DFT results

compound	space group	theory	shear modulus [GPa]	Young's modulus [GPa]	measured
Ca2Zr3O8	R-3m, #166	r2SCAN	59	151	-
kesterite copper zinc tin selenide	-	r2SCAN	27	71	-
2H-NaTaS2	-	r2SCAN	32	83	-
NaLiGeWN4	I-4	r2SCAN	47	124	-
HfTiW4Au2	Pmma, #51	r2SCAN	97	254	-
Ge2VO6	Cmmm, #65	r2SCAN+U	147	370	-
La47NbAl16	I4/mmm, #139	PBEsol	25	62	-
MgCdZnF6	P42nm	r2SCAN	34	91	-
Sc3BiAs	Pnma, #62	r2SCAN	47	118	-
NaCdAs7O18	R3m, #160	r2SCAN+rVV10	62	156	-
Li3Cd28VSe32	P-42m, #111	r2SCAN+rVV10	13	35	-
Zr2MoAl3	P4/mmm, #123	r2SCAN	57	147	-
LaCu2Si2	I4/mmm	r2SCAN	73	179	-
K2Sr14Ge3Te9	R3, #146	r2SCAN+rVV10	20	50	-
trigermanium tetranitride	I-43d, #220	r2SCAN	112	284	Ge3N4 (Fd-3m): shear modulus 188 GPa (laser ultrasonics)
Ti3AlC4	Pm-3m	r2SCAN	155	385	-